Within GGA-PBEsol, K3F2Br (Immm) (+4.5% uniaxial strain along [100]) is found to have a ΔE vs. the undeformed cell of 3.128 meV atom⁻¹ and an axial stress under uniaxial loading (tensile positive) of 0.876 GPa. RbTlBa2Br6 (R3) was studied in GGA-PBEsol, where its volume equals 42 Å^3/atom. Within rVV10, CaN2Cl2 (C2/m) (+0.8% biaxial strain in the (001) plane) is found to have a volume of 25 Å^3/atom. Within GFN1-xTB (tight binding), C (carbon) (R-3m) (+3.6% uniaxial strain along [0001]) is found to have a ΔE vs. the undeformed cell of 0.803 meV atom⁻¹ and an axial stress under uniaxial loading (tensile positive) of 0.762 GPa. Li5InO4 (C2/m) was studied in DFT-LDA, where its calculated Eg (direct) equals 2.653 eV. Ca2CuO2Cl (R-3m) was studied in r²SCAN, where its cell parameter a equals 3.742 Å, its c equals 26.98 Å, its density equals 3.216 g cm⁻³ and its average nearest-neighbor distance equals 2.152 Å. chalcopyrite magnesium silicon diphosphide (I-42d) was studied in r²SCAN, where its ω_max(Γ) of the simulation cell equals 480.6 cm⁻¹. Within r2SCAN+D3(BJ), AuAlS2 (Ibam) is found to have a volume of 21 Å^3/atom. MgZnO2 (P-6m2) (+1.6% uniaxial strain along [1-100]) was studied in TASK, where its calculated energy gap equals 2.8 eV. Measurements on MgZnO2 (alloy, P63mc) find a band gap of 4.5 eV (film). ZnTiO3 (zinc metatitanate) (P-1) (-1% biaxial strain in the (001) plane) was studied in r²SCAN, where its min. optical phonon freq. at Γ (imag. as negative) equals 96.47 cm⁻¹, its average ε∞ equals 3.751 and its orientationally averaged refractive index in the long-wavelength limit equals 1.937. Within HSE, Na2FeBr4 (Cmmm) is found to have a calculated energy gap of 3.9 eV. Within r2SCAN+D3(BJ)-ATM, KNa2ZnH5 (Immm) (-1% biaxial strain in the (001) plane) is found to have a min. optical phonon freq. at Γ (imag. as negative) of 87.99 cm⁻¹, an average ε∞ of 3.839 and an orientationally averaged refractive index in the long-wavelength limit of 1.959. Na8SeO3 (Pm-3m) was studied in GGA-PBEsol, where its Debye temperature from elastic constants equals 368.1 K. Within rSCAN, Y4AgCd (P4/mmm) is found to have a DOS within ~0.2 eV of EF of 1.571 states/eV per atom. LuTaS4 (C2/c) was studied in HSE12+SOC, where its volume equals 21 Å^3/atom. CaHfNbIr2 (I-4m2) (on the lattice of CaTiNbIr2) was studied in HSE, where its calculated energy gap equals 0.0 eV. Ga2AlAs3 (I-4m2) (at 0.5 GPa) was studied in vdW-DF3-opt1, where its calculated energy gap equals 0.8 eV. Within MGGAC, GdIr2Si2 (I4/mmm) is found to have a DOS within ~0.4 eV of EF of 0.293 states/eV per atom and a largest on-site spin moment of 6.891 μB. KLuSe2 (P-3m1) was studied in DD-r2SCANH, where its calculated energy gap equals 3.6 eV. Within DFT-LDA, Mg2Sc2Rh3 (R-3m) is found to have a DOS within ~0.2 eV of EF of 0.450 states/eV per atom. Within r²SCAN, W3Te4 (P6_3/m) (+3% uniaxial strain along [1-100]) (remark: without LO-TO splitting) is found to have a highest Γ-point phonon frequency of 211 cm⁻¹. In5GaAl2O12 (P1) (+3% biaxial strain in the (100) plane) was studied in GGA-PBEsol, where its ΔE vs. the undeformed cell equals 14.54 meV atom⁻¹ and its ⟨σ∥⟩ (tension positive) equals 6.424 GPa. Mg2BeTe3 (Cc) was studied in PBEsol+D3(BJ), where its formation energy equals -0.6 eV atom⁻¹. Within GGA-PBEsol, InAlPSb (R3m) (+1.2% uniaxial strain along [1-100]) is found to have a volume of 27 Å^3/atom.